Q: What does MACE-MPA-0 (machine-learned potential) give for ordered Mg0.2Cd0.4Zn0.4O (#119)?
A: The frequency of the lowest Γ-point optical mode (negative values denote imaginary frequencies) is 53.91 cm^-1.

Q: What does SCAN give for BaCaPb (P4/nmm)?
A: The E_form is -0.8 eV per atom.

Task: estimate the PET-OMAD-S (machine-learned potential) result for Cs2YBiS4 (P2/m).
Answer: volume 29 A^3/atom

Q: What does HSE06 give for H8Co3P2O12 (#14)?
A: The computed band-gap energy is 4.7 eV.

Q: What does LDA give for CSi7 (#121) (remark: without LO-TO splitting)?
A: The top zone-centre optical mode is 707 cm^-1.

Q: What does HISS give for W3VCrN5 (R3m) (on the lattice of Nb3VCrN5)?
A: The computed band-gap energy is 0.0 eV.

Task: estimate the HSE06 result for ZnPb3SSe3 (#38).
Answer: volume 28 A^3/atom

Task: estimate the MS-B86bl result for Ag3Co2Hf3 (#189).
Answer: volume 17 A^3/atom

Q: What does AM05 give for Cu3AgRu2 (#38) (-1.5% uniaxial deformation along [001])?
A: The volume is 13 A^3/atom.

Q: What does AM05 give for ordered Zr0.8Ti0.2Mg (#123) (+2% biaxial strain parallel to (001))?
A: The density of states N(E) averaged over approximately EF ± 0.2 eV is 0.718 states/eV per atom.

Task: estimate the PBEsol+SOC result for Fe2CaSi2 (#139) (-3% axial strain along [001] at fixed cross-section).
Answer: net spin moment 0.2 μB/atom

Task: estimate the r²SCAN result for Sn2Cd2S3Te (P4mm) (on the lattice of Pb2Cd2S3Te).
Answer: density of states N(E) averaged over approximately EF ± 0.2 eV 0.050 states/eV per atom

Task: estimate the SevenNet-0 (machine-learned potential) result for CuRu2Co (#123).
Answer: Voigt–Reuss–Hill shear modulus 15.07 GPa, VRH Young's modulus 44.05 GPa, elastic stiffness coefficient c11 245.3 GPa, elastic stiffness coefficient c12 175.4 GPa, elastic stiffness coefficient c13 157.7 GPa and elastic stiffness coefficient c33 235.0 GPa

Q: What does r²SCAN give for ZnAg3KC6N6 (#149) (remark: doubtful: it relaxed to a cell whose proportions differ from the given one's by over 8%)?
A: The volume is 19 A^3/atom.

Task: estimate the HSE06 result for CrTe2 (Pnnm) (+0.5% biaxial strain in the (001) plane) (remark: not the ground state).
Answer: net spin moment 0.0 μB/atom
When unstrained CrTe2 (P-3m1) is measured, the saturation moment per atom is 0.7 μB (magnetisation).

Task: estimate the optB88-vdW result for strontium hafnium selenide (SrHfSe3) (#63).
Answer: computed lowest direct band-gap energy E_dir 0.575 eV

Task: estimate the r²SCAN result for ZrTi4C2Se (#187).
Answer: mass density 5.485 g/cm3, average nearest-neighbor distance ⟨dNN⟩ 2.333 Å, lattice constant a 3.172 Å, length of lattice vector c 13.40 Å and average distance from the Zr site to its 12 nearest neighbors 3.175 Å

Q: What does r²SCAN give for RhNaS2 (#160)?
A: The mass density is 4.395 g/cm3, the average nearest-neighbor distance ⟨dNN⟩ is 2.517 Å, the lattice constant a is 3.596 Å, the length of lattice vector c is 19.24 Å and the average distance from the Na site to its 16 nearest neighbors is 3.344 Å.

Q: What does TM give for NbCu3 (Fm-3m)?
A: The computed band-gap energy is 0.0 eV.

Task: estimate the r²SCAN result for CuAgPdO4 (#74) (-1% biaxial strain parallel to (001)).
Answer: computed band-gap energy 0.0 eV

Q: What does evGW0@r2SCAN give for Ge3Si3N8 (R3) (+1.5% biaxial strain in the (0001) plane, other dimensions held)?
A: The computed band-gap energy is 4.7 eV.

Task: estimate the r²SCAN result for Ca2CPNIBr (Pm).
Answer: E_form -1.3 eV per atom

Task: estimate the HSE06+D3 result for ordered Sb2AsTe0.5S1.5 (#8) (+0.8% uniaxial deformation along [010]).
Answer: computed lowest direct band-gap energy E_dir 0.629 eV, strain energy Es 0.324 meV atom⁻¹ and uniaxial stress σ (positive in tension) 0.532 GPa

Task: estimate the MACE-MPA-0 (machine-learned potential) result for Mg3SnSeTe3 (R3m).
Answer: volume 27 A^3/atom

Q: What does PBEsol give for PdCo (#166) (at 12 GPa)?
A: The relative volume change is -4.828 %.

Q: What does HSE06 give for BeAl2P2 (P63/mmc)?
A: The computed band-gap energy is 0.0 eV.

Q: What does PBEsol+SOC give for iron triiodide (FeI3) (#193) (constrained to the RuI3 lattice) (remark: doubtful)?
A: The density of states N(E) averaged over approximately EF ± 0.2 eV is 1.552 states/eV per atom.

Q: What does PBEsol give for Cu3Ag3In2 (R-3m)?
A: The volume is 16 A^3/atom.

Q: What does r²SCAN give for Rh5Cu4 (I4/mmm) (on the lattice of Rh5Pt4)?
A: The density of states N(E) averaged over approximately EF ± 0.2 eV is 0.913 states/eV per atom, the spin polarisation near the Fermi level is -45.42 % and the maximum spin magnetic moment on a single atom is 1.074 μ_B.

Task: estimate the HSE06 result for ordered MnIn0.5Al0.5 (#123).
Answer: computed band-gap energy 0.0 eV

Q: What does HSE06+BSE give for BiAlCl6 (R-3)?
A: The Eb (lowest direct exciton) is 0.705 eV, the lowest dipole-allowed exciton energy is 3.740 eV, the lowest photon energy hν with α ≥ 10 μm⁻¹ is 3.608 eV, the R at 589 nm is 15.11 % and the n at 589 nm is 2.272.

Q: What does TASK give for NiInLi2F8 (#65)?
A: The net spin moment is 0.2 μB/atom.